Compound; Symmetry; System; Functional; Remark; Result; experiment
rhombohedral Y2Ir3Ga; R-3m; -; r2SCAN meta-GGA; -; intrinsic resistivity at 300 K 36 μΩ cm; -
rhombohedral AlSiP; R3m; +0.75% biaxial strain in the (11-20) plane; DFT-LDA; -; "energy difference ΔE with respect to the unstrained lattice 1.326 meV per atom; average in-plane stress (tensile positive) 1.381 GPa"; -
Mg2ZnN2; I4/mmm; -3.6% biaxial strain in the (100) plane; HSE06 hybrid DFT; -; theoretical band gap 0.9 eV; -
orthorhombic MgPtO3; Cmcm; -; PET-OMat-S+D3(BJ) (machine-learned potential); without LO-TO splitting; highest phonon wavenumber at q = 0 (without LO–TO splitting) 688 cm⁻¹; -
LiAlPb2O6; R3; -; DFT (PBEsol); doubtful; static dielectric constant 16; -
hexagonal Sc3GaAl3Ge2; P-62m; -; PET-OMAD-S (machine-learned potential); -; mean atomic volume 18 Å^3/atom; -
cubic AlSe (aluminum monoselenide); Fm-3m; -; DFT (PBEsol); -; formation energy per atom -0.5 eV per atom; -
cubic Nd3SiN; Pm-3m; -; DFT (PBEsol); -; total magnetic moment per atom 2.2 μB/atom; -
hexagonal ZrTaAs2; P-6m2; -; DFT (PBEsol); -; bulk modulus B 149 GPa; -
hexagonal TaAu3; P63/mmc; -; r2SCAN meta-GGA; -; "crystal density 18.34 g/cm3; mean NN distance 2.837 Å; cell length a 5.935 Å; c 4.581 Å; avg. NN distance at the Au site (12 neighbors) 2.918 Å"; -
orthorhombic Ca2BiSb2; Immm; -; optB86b-vdW; -; near-Fermi-level density of states (DOS, window half-width ≈ 0.2 eV) 0.423 states/eV per atom; -
monoclinic NiTi; P21/m; +2% uniaxial strain along [100], other dimensions held; DFT (PBEsol); -; "near-Fermi-level density of states (DOS, window half-width ≈ 0.2 eV) 0.727 states/eV per atom; Fermi-surface average of v_F 2.113 10⁵ m/s; energy difference ΔE with respect to the unstrained lattice 3.568 meV per atom; stress along the uniaxial loading direction (positive for tension) 3.899 GPa"; -
hexagonal NbNi2; P6/mmm; at 12 GPa; HSE06 hybrid DFT; doubtful; lowest optical phonon frequency at Γ (imaginary shown as negative) -56.33 cm⁻¹; -
tetragonal RbHCl2; I4/mcm; -; PET-OMat-S+D3(BJ) (machine-learned potential); -; formation energy per atom -1.5 eV per atom; -
monoclinic BaCF; C2/m; -; r2SCAN meta-GGA; -; effective mass of electrons 0.88 m_0; -
monoclinic CaPbCdO2ICl; Cm; -; r2SCAN meta-GGA; -; "lowest optical phonon frequency at Γ (imaginary shown as negative) 52.46 cm⁻¹; mean electronic dielectric constant ε_∞ 4.335; mean long-wavelength refractive index 2.082"; -
triclinic PbCd5Te2S4; P1; -; SOGGA; doubtful; harmonic average of the effective mass of holes over crystal directions 0.938 m_0; -
tetragonal Cd2ZnSe3; I-4m2; at 3 GPa; r2SCAN meta-GGA; -; "mean phonon thermal conductivity κ_ph at a temperature of 300 K 4.107 W m⁻¹ K⁻¹; κ_L perpendicular to c at 300 K 4.593 W m⁻¹ K⁻¹; lattice thermal conductivity (κ_xx + κ_yy + κ_zz)/3 at 300 K with one isotope per element 4.183 W m⁻¹ K⁻¹"; Cd2ZnSe3 (alloy, P63mc) at ambient pressure: thermal conductivity 2.449 W/(m K) (295 K, photopyroelectric diffusivity and effusivity)
monoclinic LuTaS4; C2/c; -; r2SCAN+SOC; doubtful: it includes the strain energy of another functional's geometry; formation energy per atom -1.5 eV per atom; -
tetragonal In2Al2AsSb3; P-4m2; -; PET-OMAD-S (machine-learned potential); -; mean atomic volume 30 Å^3/atom; -
cubic NbIrPb; F-43m; -; TASK; -; harmonic average of the effective mass of holes over crystal directions 0.644 m_0; -
YRh2PtB; P4/mmm; -; DFT (PBEsol); -; mean atomic volume 15 Å^3/atom; -
monoclinic Cs3RbTl2In2Te4; Pm; -; r2SCAN meta-GGA; doubtful: two programs disagree under PBEsol; effective mass of electrons 0.69 m_0; -
orthorhombic Hf2ZrTiO8; Cmm2; +1.2% biaxial strain in the (001) plane; r2SCAN meta-GGA; -; "cell length a 6.835 Å; unit cell dimension b 6.857 Å; c 6.290 Å; crystal density 7.030 g/cm3; mean NN distance 2.029 Å; shortest Hf–X distance (X in the first shell) 2.075 Å"; -